DFT results

GGA-PBEsol predicts that In3GaN4 (C2/m) (remark: doubtful: the gap is so narrow that the bands may be inverted) has a hole mass (harmonic mean over directions) of 0.568 m_e. GGA-PBE predicts that Ag5CuSn2 (Pmm2, no. 25) (ε_biax = -2% in the (010) plane) has a density of states within about 0.2 eV of the Fermi level of 0.280 states/eV per atom and a mean in-plane stress, positive in tension of -1.950 GPa. PET-OMat-S (machine-learned potential) predicts that HfTaNbN3 (Imm2, no. 44) (at a pressure of 8 GPa) has a volume of 10.9 Å³ per atom. EAM (force field) gives Fe7PtPd6 (P4/mmm, no. 123) (ε_biax = -0.75% in the (001) plane) a volume of 13.2 Å³ per atom. LDA (VWN) predicts that Ir2NiCu (P-6m2, no. 187) has a density of states within about 0.2 eV of the Fermi level of 1.689 states/eV per atom, a mean Fermi velocity of 2.115 10⁵ m/s and a largest spin moment on one atom of 0.000 μB. GGA-PBEsol gives delafossite CuTaN2 a calculated smallest direct gap of 0.812 eV. PET-OMat-S (machine-learned potential) gives SiGe (P3m1, no. 156) (at a pressure of 2 GPa) a volume of 21.4 Å³ per atom. LAK predicts that Al3BN4 (P3m1, no. 156) has a volume of 9.4 Å³ per atom. r²SCAN gives SnGe4Pb (P3m1) a density of states within about 0.2 eV of the Fermi level of 0.095 states/eV per atom. PET-OMat-S (machine-learned potential) predicts that MnSe (R-3m, no. 166) (at a pressure of 4 GPa) has a highest zone-centre vibration of the computed cell of 185.9 cm⁻¹. r2SCAN+D3(BJ) predicts that HfZr2TiSe8 (P2/m) (+1% biaxial strain in the (100) plane) has a lattice constant a of 6.106 Å, a lattice constant b of 3.759 Å, a lattice constant c of 13.01 Å, a density of 5.788 g/cm³, a mean distance to the nearest neighbour of 2.633 Å and a shortest distance from Zr to its first shell of neighbours of 2.670 Å. GGA-PBE predicts that B2 CsH (shear strain of +1.5% between the [110] and [001] directions) has a static dielectric constant of 18.1. GGA-PBEsol gives MoVTe4 (P-6m2, no. 187) ((0001) in-plane biaxial strain of +1.5%, no out-of-plane cell relaxation) a calculated band gap of 0.00 eV. rev-vdW-DF2 gives GeBi3SbTe7 (P3m1, no. 156) (at a pressure of 2 GPa) (remark: doubtful: the gap is so narrow that the bands may be inverted) an electron effective mass of 0.10 electron masses. GGA-PBE predicts that HfW3S4O4 (Cmmm, no. 65) (ε_biax = +1.5% in the (001) plane) has a volume of 15.5 Å³ per atom. GLLB-SC predicts that MgZn3O4 (Pm) has an electron effective mass of 0.30 electron masses. GGA-PBE gives GaAs (P6_3/mmc, no. 194) a density of states within about 0.2 eV of the Fermi level of 0.448 states/eV per atom and an energy relative to the wurtzite structure of 323.0 meV/atom. r²SCAN gives PdFe2 (Immm, no. 71) a magnetic moment of 2.08 μB per atom. GGA-PBEsol gives TiAl3 (Pmm2, no. 25) a formation energy of -0.25 eV per atom. Experimentally, TiAl3 (I4/mmm) has a formation enthalpy of -145.6 kJ/mol (300 K). GGA-PBE predicts that Ge3SiO8 (P2, no. 3) (ε_biax = +0.5% in the (001) plane) has an energy relative to the unstrained cell of 0.503 meV/atom and a mean in-plane stress, positive in tension of 2.144 GPa. r²SCAN gives Au3Cu (Pm-3m, no. 221) a volume of 16.1 Å³ per atom. Experimentally, it has a volume of 17.07 Å³/atom (diffraction). HSE gives BiTe (P-3m1, no. 164) (with the lattice vectors of SbTe) (remark: doubtful: the gap is so narrow that the bands may be crossed or inverted) a calculated band gap of 0.07 eV. PBE+D3(BJ) predicts that Bi3SbSe3Te3 (R3m, no. 160) has a lowest optical phonon at the zone centre (negative if imaginary) of 21.04 cm⁻¹. GGA-PBEsol predicts that Sr2HfFeO6 (Fm-3m, no. 225) has a formation energy of -2.78 eV per atom. r²SCAN gives Fe5Pt3Ni4 (Pm, no. 6) (ε_biax = +2.4% in the (001) plane) a density of states within about 0.4 eV of the Fermi level of 0.703 states/eV per atom, a spin polarisation near the Fermi level of -59.96 % and a largest spin moment on one atom of 3.232 μB. GGA-PBEsol gives Sc2GaN3 (P4/mmm, no. 123) a shear modulus (Hill average) of 148.7 GPa, a Young's modulus (Hill average) of 361.1 GPa, an elastic constant C11 of 426.4 GPa, an elastic constant C12 of 73.89 GPa and an elastic constant C13 of 130.0 GPa. DFT-LDA gives SnSi5C3Ge3 (Cm, no. 8) (remark: doubtful: it includes the strain energy of another functional's geometry) a formation energy of 0.25 eV per atom. SCAN gives MnPd (C2/m, no. 12) (at a pressure of 12 GPa) a magnetic moment of 0.00 μB per atom. PBE0@PBE gives Zn3S2Se (Imm2, no. 44) ((010) in-plane biaxial strain of -3%, no out-of-plane cell relaxation) a calculated smallest direct gap of 3.849 eV. MEAM (force field) gives MnFeCoNi (Pmm2, no. 25) (ε_biax = +0.8% in the (001) plane) an energy relative to the unstrained cell of 1.304 meV/atom and a mean in-plane stress, positive in tension of 2.255 GPa. GGA-PBEsol gives CoNiIn2 (P4/mmm) (-1.6% biaxial strain in the (001) plane) a lowest optical phonon at the zone centre (negative if imaginary) of 115.2 cm⁻¹. GGA-PBE predicts that KCo2Cd6In3 (P6/mmm, no. 191) has a lattice constant a of 8.799 Å and a lattice constant c of 4.316 Å.